Computed values

- La$_2$OSe$_2$ (No. 14): GGA-PBEsol theoretical minimum direct energy gap 2.079 eV
- Sn$_3$SSe$_5$, free-standing 2D crystal, +2% biaxial strain in its plane: revPBE theoretical minimum direct energy gap 1.045 eV
- KNbO3 (Pm-3m), -1.2% uniaxial strain along [111]: HSE03 theoretical minimum direct energy gap 3.033 eV
- wurtzite lithium chloride, at 3 GPa: GGA-PBE theoretical minimum direct energy gap 6.281 eV [experimental value: LiCl (NaCl structure, Fm-3m) at ambient pressure: band gap 9.4 eV]
- GaAl$_2$PAs$_2$ (No. 119): GGA-PBE theoretical minimum direct energy gap 1.304 eV
- Ba$_2$HfO$_4$ (No. 139), -3% uniaxial strain along [001]: HSE06@PBE theoretical minimum direct energy gap 5.298 eV
- cadmium(II) sulfate (No. 63), on the lattice of NiSO4: GGA-PBEsol theoretical minimum direct energy gap 4.370 eV
- Pb$_3$GeSSe$_2$Te, free-standing 2D crystal: GLLB-SC theoretical minimum direct energy gap 1.976 eV
- W2MoO9 (P-3m1): HSE06@PBE theoretical minimum direct energy gap 2.119 eV
- InAl$_3$PAs$_3$ (No. 6): PBE+D4 theoretical minimum direct energy gap 1.257 eV
- ordered Sc$_{0.5}$Al$_{0.5}$N (No. 156), at 5 GPa: PBE0 theoretical minimum direct energy gap 5.466 eV
- Sc$_3$InAl$_4$N$_8$ (No. 166): GGA-PBE theoretical minimum direct energy gap 1.414 eV
- indium(II) telluride (No. 194): PBE+D3(BJ) theoretical minimum direct energy gap 0.297 eV [experimental value: InTe (P63/mmc): band gap 1.8 eV (film, 2 layers, scanning tunnelling spectroscopy)]
- silver(I) phosphate (No. 15), +2% biaxial strain in the (010) plane: HSE06@PBE theoretical minimum direct energy gap 2.089 eV
- ordered MoSe$_{1.5}$Te$_{0.5}$ (No. 156), +1.6% biaxial strain in the (0001) plane, other dimensions held: DFT-LDA theoretical minimum direct energy gap 0.852 eV [experimental value: MoSe1.5Te0.5 (alloy, P63/mmc): optical gap 1.42 eV (1 layer, photoluminescence peak)]
- vacancy-ordered double perovskite caesium hexachloroplumbate(IV), at 1.5 GPa: DFT-LDA theoretical minimum direct energy gap 0.848 eV